DFT results

When KAgO2 [C2/c] is calculated with GW (G₀W₀@r2SCAN), the computed E_gap is 3.50 eV.
When AlBNP [Pmm2] ((010) biaxial strain, ε = -1%) is calculated with HSE06 hybrid DFT, the computed E_gap is 0.00 eV.
We ran HSE06 hybrid DFT on chalcopyrite GaAlN2 ((001) biaxial strain, ε = -2.25%) and found that its computed E_gap is 4.43 eV.
We ran HSE12 on Sc3InN4 [Pmmm] ((010) biaxial strain, ε = -2.4%) and found that its computed E_gap is 2.19 eV.
When NbO2F [Imma] is calculated with HISS, the computed E_gap is 4.21 eV. In the lab, NbO2F (ReO3 type, Pm-3m) shows an optical gap of 3.1 eV (diffuse reflectance).
When Fe6BSi2 [P-62m] is calculated with r2SCAN+rVV10, the computed E_gap is 0.00 eV.
We ran AM05 on Nb3Pd [Cmmm] and found that its computed E_gap is 0.00 eV.
We ran r2SCAN meta-GGA on Ir4Mg3In5 [P-43m] and found that its computed E_gap is 0.00 eV.
We ran DFT (PBEsol) on Zn3Se2Te [Imm2] (+3% (001) biaxial strain, out-of-plane dimension fixed) and found that its computed E_gap is 0.83 eV.
When Ag2InGaTe4 [I-4] (2 GPa) is calculated with GLLB-SC, the computed E_gap is 0.91 eV. In experiments on AgGa0.5In0.5Te2 (alloy, I-42d), the band gap is 1.16 eV (film, 295 K, optical absorption edge).
We ran HSE06 hybrid DFT on WRh [Pmma] (+2.4% biaxial strain in the (010) plane) and found that its computed E_gap is 0.00 eV. Experiment gives unstrained WRh (phase not stated) a band gap of 0 eV (a metal, no gap).
We ran rVV10 on Ga2Br4ICl [Cm] and found that its computed E_gap is 1.58 eV.